Task: estimate the GGA-PBEsol result for In2GaAl2As5 [#160] (-3% (11-20) biaxial strain, out-of-plane dimension fixed).
Answer: calculated band gap 0.36 eV

Q: What does PBE0@PBE give for Ba2LuNbO6 [#225]?
A: The calculated band gap is 5.53 eV.

Task: estimate the GW (G0W0 from PBE) result for ZrTiO4 [P-4m2].
Answer: calculated band gap 3.82 eV
Experimentally, ZrTiO4 (alloy, Pbcn) has a band gap of 3.65 eV (diffuse reflectance at room temperature).

Q: What does WC give for AlF3 [#167] (lattice fixed to that of CrF3)?
A: The calculated band gap is 6.92 eV.
In the lab, unstrained AlF3 (R-3c) shows a band gap of 11.0 eV (approximate value).

Q: What does DFT-LDA give for WMoTe4 [#187]?
A: The calculated band gap is 0.68 eV.

Q: What does vdW-DF2 give for TiOsP [#189]?
A: The calculated band gap is 0.00 eV.
Measurements on it find a band gap of 0 eV (C22 (Fe2P type), a metal, no gap).

Task: estimate the GGA-PBE result for InGaAlN3 [P3m1] (-0.75% biaxial strain in the (11-20) plane).
Answer: calculated band gap 1.27 eV

Task: estimate the PBE+D3 result for ZnAl6SiN8 [#6] (-1.5% isotropic strain within the (010) plane).
Answer: calculated band gap 3.65 eV

Q: What does HSEsol give for In4Al2N5P [#156] (lattice fixed to that of Ga4Al2N5P)?
A: The calculated band gap is 0.00 eV.

Task: estimate the optB88-vdW result for BaAl4 [#139].
Answer: calculated band gap 0.00 eV

Task: estimate the HSE06 hybrid DFT result for cubic CsSnI3 [#221].
Answer: calculated band gap 0.34 eV

Q: What does GGA-PBEsol give for TiNbRuAl [#216] (external pressure of 5 GPa)?
A: The calculated band gap is 0.00 eV.

Task: estimate the PBE+D3(BJ) result for Mo3WSe8 [#44] (+3.6% isotropic strain within the (010) plane).
Answer: calculated band gap 0.55 eV

Q: What does GGA-PBE give for Cd5S2SeTe2 [R3m] (+2% biaxial strain in the (0001) plane, other dimensions held)?
A: The calculated band gap is 0.00 eV.

Q: What does HSEsol give for Ga2AlN3 [C2/m]?
A: The calculated band gap is 2.16 eV.
In the lab, Ga2AlN3 (alloy, P63mc) shows a band gap of 4.09 eV (film, photoluminescence peak).

Task: estimate the GGA-PBE result for Hf2Zr3MoN6 [#8] (-0.75% isotropic strain within the (100) plane).
Answer: calculated band gap 0.00 eV

Task: estimate the GGA-PBEsol result for Na4H3F [#123].
Answer: calculated band gap 3.80 eV

Q: What does r2SCAN meta-GGA give for cubic perovskite YAlO3 (external pressure of 2.5 GPa)?
A: The calculated band gap is 3.43 eV.

Task: estimate the WC result for SiTe2 [#72].
Answer: calculated band gap 0.00 eV

Task: estimate the HSE06@PBE result for Al5BN6 [#146] (-1.2% axial strain in the [0001] direction).
Answer: calculated band gap 5.78 eV

Q: What does GGA-PBE give for Pb2SbNbO6 [#25]?
A: The calculated band gap is 0.00 eV.

Task: estimate the r2SCAN+rVV10 result for GaBN2 [Aem2].
Answer: calculated band gap 3.02 eV

Q: What does GGA-PBEsol give for a sheet of V2S3Se?
A: The calculated band gap is 0.00 eV.

Task: estimate the DFT-LDA result for spinel CuCo2S4.
Answer: calculated band gap 0.00 eV
Experimentally, it has a band gap of 0 eV (a metal, no gap).